| compound | space group | system | observed | theory | remark | result |
|---|---|---|---|---|---|---|
| HfTa$_3$C$_2$ | P6$_3$/mmc | neutral interstitial O, 48-atom supercell, referenced to the pure elements | - | HSE | doubtful: it includes the strain energy of another functional's geometry | defect formation energy -4.50 eV |
| MoN | P6$_3$/mmc | substitutional Rh on the Mo site (site 1 of 2), 1 out of 16 | - | r²SCAN | - | lattice constant a 2.851 Å; lattice constant c 11.42 Å; mean distance from the doped site to its 6 nearest neighbours 2.306 Å; change in volume per atom 0.479 % |
| MnAuAg | I4mm | (100) slab, 8.3 Å thick layer | - | SevenNet-l3i5 (machine-learned potential) | - | surface energy 1.11 J/m2 |
| ScIrRuAs2 | F222 | - | - | GGA-PBEsol | - | volume 16.6 Å³/atom |
| Hf3Pd5 | P4/mmm | (110) surface, 4.8 Å film | - | r2SCAN+D3(BJ)-ATM | doubtful: it includes the strain energy of another functional's geometry | surface energy 1.84 J/m2 |
| HfS | I41md | (110) surface, 3.6 Å film | - | GGA-PBEsol | - | surface energy 1.80 J/m2 |
| K$_2$Ag$_2$GeS$_4$ | Fddd | (001) slab, 5.2 Å thick layer | - | GGA-PBEsol | - | surface energy 0.22 J/m2 |
| Hf$_2$Ta$_3$VC$_6$ | C2/m | (100) slab, 4.7 Å thick layer | - | r²SCAN | - | work function 3.61 eV |
| Sr$_5$Cu$_2$O$_8$ | I4/mmm | neutral interstitial B, 45-atom supercell, referenced to the pure elements | - | r²SCAN | - | defect formation energy -3.58 eV |
| Ca$_3$LaGe$_2$ | Pmc2$_1$ | (110) slab, 12.7 Å thick layer | - | HSE | doubtful: it includes the strain energy of another functional's geometry | surface energy 0.86 J/m2 |
| Au$_2$CuIn$_2$Sn | R3m | neutral Cu-on-Au antisite (next to 1 Cu, 4 In and 3 Sn), 24-atom simulation cell | - | GGA-PBEsol | - | mean outward shift of the defect site's first shell of neighbours -0.106 Å; largest shift of a host atom 0.194 Å |
| Ta | Im-3m | (001) surface, 4.9 Å film | - | GGA-PBEsol | - | density of states within about 0.2 eV of the Fermi level 0.779 states/eV per atom |
| GdTaO$_4$ | P2/c | substitutional Sn on the Ta site, 1 out of 4 | - | GGA-PBEsol | - | net spin moment of the cell 27 μB; largest spin moment on one atom 6.857 μB |
| SrCaAg | C2/m | (110) slab, 16.1 Å thick layer | - | HISS | doubtful: it includes the strain energy of another functional's geometry | surface energy 0.56 J/m2 |
| Cu$_2$O | Cmcm | - | Cu2O (cuprite, Pn-3m): band gap = 2.17 eV | HSE | - | calculated band gap 2.00 eV |
| Ru$_3$Co$_4$Ge$_2$Si$_2$ | P3m1 | substitutional Mn on the Ru site (7-fold site), 1 out of 9 | - | r²SCAN | - | density of states within about 0.4 eV of the Fermi level 0.668 states/eV per atom; spin polarisation near the Fermi level -21.99 %; net spin moment of the cell 18.67 μB; largest spin moment on one atom 3.355 μB |
| Mg$_3$Y$_3$RhPd$_2$ | P$\bar{6}$2m | (10$\bar{1}$0) slab, 19.0 Å thick layer | - | GGA-PBEsol | - | work function 3.15 eV |
| MoPt$_5$ | - | (010)-oriented slab, thickness of about 12 Å, with substitution of the outermost Pt by Ir | - | GGA-PBEsol | - | work function 5.32 eV |
| Ta$_2$NiGe | P2$_1$/m | (010) slab, 5.4 Å thick layer | - | GGA-PBEsol | - | work function 4.31 eV |
| Hf2Zr2Al2C5 | Cm | - | - | r²SCAN | - | lattice constant a 5.847 Å; lattice constant b 3.375 Å; lattice constant c 15.01 Å |
| Al$_6$N$_3$P$_2$As | Pm | substitutional Te on the As site, 1 out of 4 | - | OFR2 | - | calculated gap between filled and empty levels 0.000 eV |
| Cs2VF4 | I4/mmm | (100) surface, 8.5 Å film | - | HSE03 | not the ground state | calculated band gap 1.70 eV |
| ordered Al$_{0.75}$Ga$_{0.25}$Te$_{0.25}$Se$_{0.75}$ | Cm | - | - | rev-vdW-DF2 | - | lattice constant a 6.677 Å; lattice constant b 3.857 Å; lattice constant c 16.61 Å; density 4.037 g/cm³; mean distance to the nearest neighbour 2.523 Å; mean distance from Al to its 4 nearest neighbours 2.541 Å |
| Ti$_2$InN | P6$_3$/mmc | substitutional Gd on the In site, 1 out of 8 | - | LDA+U | - | density of states within about 0.4 eV of the Fermi level 0.635 states/eV per atom; spin polarisation near the Fermi level 1.41 %; net spin moment of the cell 8.102 μB; largest spin moment on one atom 7.045 μB |
| BeZnTe2 | - | (010) film, about 8 Å thick ({11-20} on the underlying hexagonal axes), with Se for the outermost Te | - | HSE | - | calculated band gap 3.19 eV |
| TiTa$_2$Mo$_6$ | P$\bar{3}$1m | (11$\bar{2}$0) slab, 7.7 Å thick layer | - | HSE12s | - | density of states within about 0.2 eV of the Fermi level 0.707 states/eV per atom |
| Hf$_2$ZrSnS$_8$ | C2/m | 2D sheet, 1-layer | - | LDA | - | ionization energy 6.60 eV |
| CaH$_2$O$_2$ | P$\bar{3}$m1 | neutral missing H atom, 45-atom supercell, referenced to the pure elements | - | SevenNet-l3i5+D3(BJ) (machine-learned potential) | - | defect formation energy 2.57 eV |
| TaRh$_3$ | - | (0001)-oriented slab, approximately 11 Å thick | - | HSE | - | density of states within about 0.2 eV of the Fermi level 0.696 states/eV per atom |
| Ti5Co7 | P-3m1 | - | - | MACE-MPA-0 (machine-learned potential) | - | energy of formation -0.32 eV/atom |
| CoPtZn$_2$ | Fm$\bar{3}$m | substitutional Cu on the Zn site, 1 out of 16 | - | HISS | - | density of states within about 0.4 eV of the Fermi level 0.240 states/eV per atom |
| Co$_2$Zr$_3$Ge$_4$ | C2/m | - | - | r²SCAN | - | density of states within about 0.4 eV of the Fermi level 0.580 states/eV per atom |